Computed values

WC predicts that 2H-AlP has a hole mass (harmonic mean over directions) of 0.444 m_e. GGA-PBEsol gives TaOs2Al (Fm-3m) a density of states within about 0.2 eV of the Fermi level of 0.056 states/eV per atom. r²SCAN gives TiSiO4 (P2, monoclinic) a calculated band gap of 4.46 eV. GGA-PBE gives ZnCaO2 (P3m1, trigonal) (biaxial ε_∥ = +2%, (0001) plane) a calculated band gap of 2.33 eV. rSCAN predicts that HfSiC2 (R3m, rhombohedral) (remark: doubtful) has a hole mass (harmonic mean over directions) of 1.322 m_e. GGA-PBE predicts that ZrHf2CN2 (P-3m1, trigonal) (uniaxial [0001] strain of +3%) has a density of states within about 0.2 eV of the Fermi level of 0.262 states/eV per atom. HSE06@PBE gives BeTeO4 (I-4, tetragonal) ([100], [001] shear strain component = +1.8%) a calculated smallest direct gap of 4.928 eV. SevenNet-0 (machine-learned potential) gives Sr2Cs2BrCl5 (I4/mmm, tetragonal) a bulk modulus of 20 GPa. revPBE+D3(BJ) predicts that BaS2 (C2/c) (+3% biaxial strain in the (001) plane, other dimensions held) has a calculated smallest direct gap of 1.732 eV. GGA-PBE predicts that Co2Rh6La3B6 (Fmmm, orthorhombic) has a lattice constant a of 5.490 Å, a lattice constant b of 9.863 Å and a lattice constant c of 17.01 Å. GGA-PBEsol predicts that Zn4Mg4S5Se3 (R3m, rhombohedral) has a volume of 22.0 Å³ per atom. RPBE gives Ag2O3 (Pn-3m, cubic) a density of states within about 0.2 eV of the Fermi level of 0.762 states/eV per atom. GGA-PBEsol gives AlTi3N (Pm-3m, cubic) (under 1.5 GPa pressure) a volume of 13.5 Å³ per atom. WC gives hcp Zr a lowest optical phonon at the zone centre (negative if imaginary) of 67.00 cm⁻¹. r²SCAN predicts that Ti2NbO6 (C222, orthorhombic) has a density of states within about 0.2 eV of the Fermi level of 0.373 states/eV per atom, a spin polarisation near the Fermi level of 92.48 % and a largest spin moment on one atom of 0.358 μB. GGA-PBEsol predicts that Ni4PtFe3 (P4/mmm, tetragonal) (+1% [001] uniaxial strain, lateral dimensions fixed) has a mean distance to the nearest neighbour of 2.507 Å, a shortest distance from Pt to its first shell of neighbours of 2.530 Å and a longest distance from Pt to its first shell of neighbours of 2.560 Å. GGA-PBEsol gives Ag2SnBr6 (Fm-3m) a volume of 28.7 Å³ per atom. mBJ gives In2AlSc5N8 (P2, monoclinic) (biaxial ε_∥ = -2.25%, (001) plane) a hole mass (harmonic mean over directions) of 0.646 m_e. When MnZn3 (Pm-3m) is measured, the volume is 14.38 Å³/atom (diffraction). GGA-PBEsol predicts that MnZn3 (P63/mmc) has a volume of 13.2 Å³ per atom. r²SCAN gives Sc2Ti2O7 (C2/m) (+1.5% biaxial strain in the (010) plane, other dimensions held) a mean distance to the nearest neighbour of 1.891 Å, a shortest distance from Sc to its first shell of neighbours of 2.077 Å and a longest distance from Sc to its first shell of neighbours of 2.201 Å. GGA-PBE predicts that Li3NaH4 (Pmmm, orthorhombic) (+1.5% (100) biaxial strain, out-of-plane dimension fixed) has a hole mass (harmonic mean over directions) of 0.679 m_e, an energy relative to the unstrained cell of 0.869 meV/atom and a mean in-plane stress, positive in tension of 1.254 GPa. GGA-PBEsol predicts that LaRu4Sb12 (Im-3) (remark: doubtful) has a density of states within about 0.4 eV of the Fermi level of 0.298 states/eV per atom. GGA-PBE predicts that GeSi7C8 (R3m, rhombohedral) (uniaxial [0001] strain of -3%) has a mean transverse strain of 0.311 %. LDA predicts that NbTiHfN3 (P3m1, trigonal) has a density of states within about 0.4 eV of the Fermi level of 0.409 states/eV per atom. RPBE predicts that BaSi2 (P6/mmm, hexagonal) (under 1 GPa pressure) has a lowest optical phonon at the zone centre (negative if imaginary) of -27.52 cm⁻¹. PET-OMat-S (machine-learned potential) gives Mg4CdS4Te (R3m, rhombohedral) (remark: without LO-TO splitting) a top optical phonon of 369 cm⁻¹. LDA predicts that BAl3N4 (Cm, monoclinic) has a calculated smallest direct gap of 4.223 eV. PBE+D3(BJ) gives GaInPAs (Pmm2, orthorhombic) a volume of 24.5 Å³ per atom. GGA-PBE gives HfCo2Si2 (I4/mmm, tetragonal) a volume of 13.3 Å³ per atom. HSEsol gives an ultrathin sheet of MoWS4 a calculated band gap of 2.19 eV. HSE06@PBE gives an ultrathin sheet of GeBi2Te4 (remark: doubtful) an ionization potential of 4.85 eV. MACE-MPA-0 (machine-learned potential) gives TaLi2PO6 (R3, rhombohedral) (remark: without LO-TO splitting) a top optical phonon of 863 cm⁻¹.